Computed values

Task: estimate the HLE17 result for Ga2Al2P3Sb (space group R3m, No. 160).
Answer: calculated smallest direct gap 0.408 eV

Q: What does HSE06 give for InO (space group I4/mmm, No. 139)?
A: The calculated smallest direct gap is 1.625 eV.

Task: estimate the GW (G₀W₀@HSE06) result for SrCu2Se2 (space group P-3m1).
Answer: calculated smallest direct gap 1.553 eV

Q: What does LDA give for Cu2InGaS4 (space group I-4, No. 82) (+5.4% shear strain between [001] and [110])?
A: The calculated smallest direct gap is 0.286 eV.

Q: What does HSE12s+SOC give for I2Br (space group C2) (+3% uniaxial strain along [010], other dimensions held)?
A: The calculated smallest direct gap is 2.175 eV.

Task: estimate the HSE06 result for Mg3ZnO4 (space group Pmmm).
Answer: calculated smallest direct gap 5.341 eV

Task: estimate the mBJ result for Mg2Sn2P3As (space group C2, No. 5).
Answer: calculated smallest direct gap 1.877 eV

Q: What does HSE06 give for PbCdSn2Se4 (space group C2/m, No. 12) (+3% biaxial strain in the (010) plane, other dimensions held)?
A: The calculated smallest direct gap is 1.233 eV, the energy relative to the unstrained cell is 13.38 meV/atom and the mean in-plane stress, positive in tension is 2.237 GPa.

Q: What does PBEsol give for Cd2Mg2S3Se (space group Pmm2) (at 3 GPa)?
A: The calculated smallest direct gap is 1.870 eV.

Q: What does HSE06 give for CsBrF2 (space group Pnnm, No. 58) (at 2 GPa)?
A: The calculated smallest direct gap is 5.283 eV.

Task: estimate the mBEEF result for gamma-GaSe (space group R3m) (+2.4% uniaxial strain along [1-100]).
Answer: calculated smallest direct gap 1.365 eV
Measurements on unstrained GaSe (R3m) find a band gap of 2.0 eV.

Task: estimate the HSE06 result for YNbO4 (space group I4_1/amd, No. 141).
Answer: calculated smallest direct gap 5.767 eV and energy relative to the I41/a structure 93.05 meV/atom
Experiment gives YNbO4 (C2/c) an optical gap of 4.4 eV (at an unstated temperature, from Tauc plots of transmittance, on a single crystal).

Task: estimate the HSE06 result for BeMgSn2As4 (space group I-4, No. 82).
Answer: calculated smallest direct gap 1.236 eV

Q: What does LDA give for TiO2 (space group R3m, No. 160) (on the lattice of MoO2)?
A: The calculated smallest direct gap is 1.259 eV.
When unstrained TiO2 (anatase, I41/amd) is measured, the smallest direct gap is 3.5 eV.

Q: What does MS2 give for InGa4P5 (space group R3m, No. 160) (+2% uniaxial strain along [0001])?
A: The calculated smallest direct gap is 1.427 eV.

Task: estimate the HSE06 result for LiCdAs (space group R-3m).
Answer: calculated smallest direct gap 0.689 eV

Task: estimate the HSE06 result for Lu2BiSbO6 (space group R3, No. 146) (-1% biaxial strain in the (0001) plane).
Answer: calculated smallest direct gap 4.089 eV

Q: What does TASK give for Cd3Zn2Te5 (space group I-4m2, No. 119)?
A: The calculated smallest direct gap is 2.063 eV.
When Zn0.40Cd0.60Te (alloy, F-43m) is measured, the band gap is 1.84 eV (film, 4.5 K, exciton photoluminescence plus binding energy).

Q: What does HSE06 give for K2TlCl3 (space group Immm, No. 71) (+1.5% biaxial strain in the (100) plane, other dimensions held)?
A: The calculated smallest direct gap is 4.968 eV, the energy relative to the unstrained cell is 1.830 meV/atom and the mean in-plane stress, positive in tension is 0.572 GPa.

Task: estimate the HSE06 result for HfOSe (space group P4/nmm, No. 129) (on the lattice of HfOS).
Answer: calculated smallest direct gap 1.239 eV

Task: estimate the SCAN0 result for LaInTe2 (space group R3m).
Answer: calculated smallest direct gap 2.847 eV

Task: estimate the LDA result for Al6As5Sb (space group P3m1, No. 156) (on the lattice of Ga6As5Sb).
Answer: calculated smallest direct gap 0.584 eV

Task: estimate the r2SCAN result for MgZrIrAl (space group F-43m, No. 216).
Answer: calculated smallest direct gap 1.705 eV

Q: What does LDA give for CrP2 (space group P-6m2) (remark: doubtful: the gap is so narrow that the bands may be crossed or inverted)?
A: The calculated smallest direct gap is 0.137 eV.